DFT-PBEsol run on GeSi9 [Cm] finished: a = 12.81 angstrom, unit-cell edge length b = 3.868 angstrom, lattice parameter c = 9.457 angstrom
DFT-PBEsol run on Sc2GeSiO7 [Cm] finished: a = 6.477 angstrom, unit-cell edge length b = 8.612 angstrom, lattice parameter c = 4.823 angstrom, mass per unit volume = 3.824 g cm⁻³, average distance from each atom to its closest neighbor = 1.753 angstrom, lattice parameter β (conventional cell) = 102.4 deg
DFT (LDA) run on β-WP2 finished: a = 3.142 angstrom, unit-cell edge length b = 11.10 angstrom, lattice parameter c = 4.944 angstrom, mass per unit volume = 9.467 g cm⁻³, average distance from each atom to its closest neighbor = 2.259 angstrom, shortest interatomic distance = 2.155 angstrom; vs lab value: a = 3.168, b = 11.165, c = 4.975 Å (295 K, X-ray diffraction, on the paper's own axes), density 9.17 g/cm³ (MoP2 type)
DFT-PBE run on In2AlP3 [P3m1] finished: a = 4.104 angstrom, lattice parameter c = 10.06 angstrom
DFT-r2SCAN run on NiSi [Pmmn] (remark: doubtful: the k-mesh, or the interpolation on it, may be too coarse) finished: a = 2.950 angstrom, unit-cell edge length b = 3.282 angstrom; vs lab value: a = 3.021 Å (synchrotron powder XRD, on the paper's own axes)
rev-vdW-DF2 run on WTiTe4 [P-6m2], substitutional Sb impurity at the Te site (Sb_Te) (next to 3 W), sublattice concentration 1/16 finished: a = 3.636 angstrom, lattice parameter c = 13.64 angstrom, ⟨d_NN⟩ (dopant site, 3-fold coordination) = 2.770 angstrom, relative change in mean atomic volume = -0.549 %
DFT-PBEsol run on galena (PbS) [Fm-3m] finished: a = 5.900 angstrom, mass per unit volume = 7.737 g cm⁻³, average distance from each atom to its closest neighbor = 2.950 angstrom, mean interatomic distance between lead and its 6 nearest neighbouring atoms = 2.950 angstrom; vs lab value: a = 5.935 Å (rock salt, 300 K), density 7.5 g/cm³ (300 K)
DFT-PBEsol run on RbMo3Te3 [P6_3/m], substitutional Ba impurity at the Rb site (Ba_Rb), sublattice concentration 1/4 finished: a = 9.691 angstrom, lattice parameter c = 4.565 angstrom, ⟨d_NN⟩ (dopant site, 9-fold coordination) = 3.620 angstrom, relative change in mean atomic volume = -2.834 %
DFT-r2SCAN run on Hf2CN [P-1], substitutional B impurity at the C site (B_C), sublattice concentration 1/8 finished: a = 3.251 angstrom, unit-cell edge length b = 5.627 angstrom, lattice parameter c = 5.628 angstrom, ⟨d_NN⟩ (dopant site, 6-fold coordination) = 2.306 angstrom, relative change in mean atomic volume = 0.704 %
DFT-PBEsol run on MgZnSSe [P3m1], Sb substituting for Se, 1 in 9 finished: a = 4.005 angstrom, lattice parameter c = 6.576 angstrom, ⟨d_NN⟩ (dopant site, 4-fold coordination) = 2.630 angstrom, relative change in mean atomic volume = 1.343 %
DFT-PBEsol run on rock salt TiN [Fm-3m] finished: a = 4.204 angstrom; vs lab value: a = 4.24 Å (fcc, bulk)
DFT-r2SCAN run on half-Heusler ScAuSn [F-43m] finished: a = 6.464 angstrom, mass per unit volume = 8.867 g cm⁻³, average distance from each atom to its closest neighbor = 2.799 angstrom, mean interatomic distance between tin and its 4 nearest neighbouring atoms = 2.799 angstrom; vs lab value: a = 6.422 Å (MgAgAs type, X-ray powder diffraction)
DFT-PBE run on Al8P2As3Sb3 [P3m1], substitutional Ge impurity at the As site (Ge_As) (site 2 of 3), x_Ge = 16.7% finished: a = 4.122 angstrom, lattice parameter c = 27.44 angstrom, ⟨d_NN⟩ (dopant site, 4-fold coordination) = 2.525 angstrom, relative change in mean atomic volume = 0.126 %
DFT-PBEsol run on MnZnS2 [P3m1], Fe substituting for Mn, 1 in 9 (remark: not the ground state) finished: a = 3.833 angstrom, lattice parameter c = 6.307 angstrom, ⟨d_NN⟩ (dopant site, 4-fold coordination) = 2.312 angstrom, relative change in mean atomic volume = -0.967 %
DFT-PBE run on Ta2WMo2 [C2/m] finished: a = 13.21 angstrom, unit-cell edge length b = 4.526 angstrom, lattice parameter c = 2.816 angstrom, mass per unit volume = 14.70 g cm⁻³, average distance from each atom to its closest neighbor = 2.759 angstrom, lattice parameter β (conventional cell) = 98.21 deg
DFT-PBEsol run on Ca2AsH [P4/mmm], substitutional S impurity at the As site (S_As), sublattice concentration 1/8 finished: a = 4.682 angstrom, lattice parameter c = 3.814 angstrom, ⟨d_NN⟩ (dopant site, 8-fold coordination) = 3.042 angstrom, relative change in mean atomic volume = -1.540 %
DFT-PBE run on Ga3Al2Sb5 [I-4m2], Bi substituting for Sb (next to 4 Al), 10% Bi finished: a = 4.420 angstrom, lattice parameter c = 31.10 angstrom, ⟨d_NN⟩ (dopant site, 4-fold coordination) = 2.754 angstrom, relative change in mean atomic volume = 0.869 %
DFT-PBEsol run on Sb4AsPS4 [Cm] finished: a = 10.51 angstrom, unit-cell edge length b = 3.925 angstrom, lattice parameter c = 12.11 angstrom
DFT-PBEsol run on ThCr2Si2-type BaZn2P2 finished: a = 3.976 angstrom, lattice parameter c = 13.04 angstrom; vs lab value: a = 4.019, c = 13.228 Å (diffraction)
DFT (LDA) run on tetragonal NaTaO3 finished: a = 5.427 angstrom, lattice parameter c = 3.936 angstrom; vs lab value: a = 5.508, c = 3.882 Å (tetragonal perovskite, powder, sol-gel, 50 nm crystallites, X-ray diffraction)
DFT-PBEsol run on Sn2Ge3 [Cm] finished: a = 14.12 angstrom, unit-cell edge length b = 4.262 angstrom, lattice parameter c = 10.43 angstrom
DFT-PBEsol run on Zr5Ge3 [P6_3/mcm], substitutional Sn impurity at the Ge site (Sn_Ge), x_Sn = 16.7% finished: a = 8.080 angstrom, lattice parameter c = 5.585 angstrom, ⟨d_NN⟩ (dopant site, 11-fold coordination) = 2.996 angstrom, relative change in mean atomic volume = 2.478 %
DFT-PBEsol run on GaAlO3 [R32], Co substituting for Ga, 12.5% Co finished: a = 4.878 angstrom, lattice parameter c = 13.20 angstrom, ⟨d_NN⟩ (dopant site, 6-fold coordination) = 1.934 angstrom, relative change in mean atomic volume = -0.921 %
DFT-PBEsol run on rhombohedral KNbO3 [R3m] finished: a = 5.657 angstrom, lattice parameter c = 6.945 angstrom
DFT-PBE run on YAl2N3 [P-3m1] finished: a = 3.106 angstrom, lattice parameter c = 7.554 angstrom
DFT-r2SCAN run on GaAl3Sb2As2 [Pm] finished: a = 6.878 angstrom, unit-cell edge length b = 4.180 angstrom, lattice parameter c = 7.229 angstrom
DFT-PBEsol run on Pd4Al3Ge [R3] finished: a = 6.901 angstrom, lattice parameter c = 8.398 angstrom, mass per unit volume = 8.332 g cm⁻³, average distance from each atom to its closest neighbor = 2.554 angstrom, mean interatomic distance between palladium and its 7 nearest neighbouring atoms = 2.608 angstrom
DFT-PBE run on Nb2AsP [Imm2] finished: a = 3.383 angstrom, unit-cell edge length b = 3.430 angstrom, lattice parameter c = 11.59 angstrom, mass per unit volume = 7.204 g cm⁻³, average distance from each atom to its closest neighbor = 2.565 angstrom, shortest interatomic distance = 2.537 angstrom
DFT-r2SCAN run on Cu [Fm-3m] finished: a = 3.577 angstrom, mass per unit volume = 9.225 g cm⁻³, average distance from each atom to its closest neighbor = 2.529 angstrom, shortest interatomic distance = 2.529 angstrom; vs lab value: a = 3.615 Å (fcc, precise measurement), density 8900 kg/m³, or 8.9 g/cm³ (300 K)
DFT-PBEsol run on Ni2GeO4 [Fd-3m], Ga substituting for Ge, 1 in 4 finished: a = 8.192 angstrom, ⟨d_NN⟩ (dopant site, 4-fold coordination) = 1.880 angstrom, relative change in mean atomic volume = -0.258 %
DFT (LDA) run on BaSi2, (11-20)-oriented film, ~10 Å thick finished: a = 4.976 angstrom, unit-cell edge length b = 7.029 angstrom, average distance from each atom to its closest neighbor = 2.700 angstrom, thickness excluding van der Waals radii = 8.652 angstrom
DFT-PBE run on ZrTi3O8 [P2/m], N substituting for O (site 1 of 4), 1 in 16 finished: a = 4.714 angstrom, unit-cell edge length b = 3.075 angstrom, lattice parameter c = 9.439 angstrom, ⟨d_NN⟩ (dopant site, 3-fold coordination) = 2.098 angstrom, relative change in mean atomic volume = 1.196 %